DFT results

Formula; Symmetry; Functional; Remark; Result; observed
monoclinic CuPS; Cc; r²SCAN, on the structure from HSEsol, of the electrons alone, at long wavelengths; -; "refractive index in r2SCAN 3.288; birefringence in r2SCAN 0.068"; -
CoO(OH); Pmn21; r2SCAN; -; bulk modulus 229 GPa; -
K2NiF4-type NiRb2F4; -; r²SCAN linear response, mean field; -; mean-field Néel temperature by linear response 258 K; -
orthorhombic VCs2O3; Cmcm; r²SCAN+U; -; formation energy -2.2 eV/atom; -
hexagonal Ti2LiB6; P6/mmm; PBE; -; "density 3.62 g/cm³; energy above competing phases 89 meV/atom; cohesive energy 6.21 eV/atom; states at Fermi level 0.17 per eV per atom"; -
MnBr2; P-1; r²SCAN+rVV10; -; volume 26 Å³/atom; -
cubic InPtZrLi; F-43m; optB86b-vdW; -; formation energy -0.8 eV/atom; -
trigonal AlBe2LiO4; P-3m1; r2SCAN; -; "density 3.22 g/cm³; energy above competing phases 37 meV/atom; cohesive energy 5.95 eV/atom"; -
tetragonal TiIn2Br6; P4/mnc; r2SCAN; -; calculated band gap 1.2 eV; -
monoclinic Ag2TlKS2; Pm; HSE06; -; calculated least direct gap 2.03 eV; -
D022-Ni3Ti; -; r2SCAN; -; "largest atomic moment 0.10 μB; magnetisation 0.03 T; size of the spin polarisation at Fermi level 18 %; lead of parallel spins over the best other order 0.0 meV per magnetic atom"; -
monoclinic LaPCl; C2/m; r²SCAN+rVV10; -; formation energy -2.0 eV/atom; -
monoclinic As3POS5; P2_1/m; r²SCAN+D4; -; calculated band gap 2.6 eV; -
hexagonal PtLaSb; P6_3mc; PBE; -; "density 9.85 g/cm³; energy above competing phases -78 meV/atom; cohesive energy 5.33 eV/atom; states at Fermi level 0.20 per eV per atom"; -
Na2PbO3; C2/m; PBE; -; volume 14 Å³/atom; -
Li2MnSiO4; Pmn21; derived from a Pourbaix diagram (r²SCAN+U, with tabulated energies of ions and oxides); -; largest driving force per Mn atom to decompose in water at pH 0 from 1.23 to 1.8 V 4.75 eV; -
tetragonal Ta2Se; P4/nmm; r²SCAN+rVV10; -; "density 12.94 g/cm³; cohesive energy 7.00 eV/atom; states at Fermi level 0.621 per eV per atom"; -
ErVO4; I41/a; PBE; 4f levels left out; calculated least direct gap 2.63 eV; -
ScInS2; R-3m; r²SCAN+rVV10; -; volume 22 Å³/atom; -
inverse perovskite InSc3C; -; PBEsol; -; "density 4.76 g/cm³; states at Fermi level 0.09 per eV per atom"; -
trigonal Li2GeC3Br4; P-3m1; r²SCAN+rVV10; -; magnetic moment 0.0 μB/atom; -
Fe5Si3; P63/mcm; r2SCAN; -; "density 6.61 g/cm³; cohesive energy 4.91 eV/atom; states at Fermi level 0.56 per eV per atom"; density = 6.46 g/cm³ (Mn5Si3 type)
RbSc2F7; P4/mmm; the learned potential PET-MAD, at its own relaxed structure and not DFT's; -; "volume in a learned potential, at its own relaxed structure 17.69 Å³ per atom; formation energy in a learned potential, at its own relaxed structures -3.987 eV per atom; energy above rivals in a learned potential, at its own relaxed structures 97 meV per atom"; -
orthorhombic AlCa6Li; Amm2; r2SCAN; -; calculated band gap 0.0 eV; -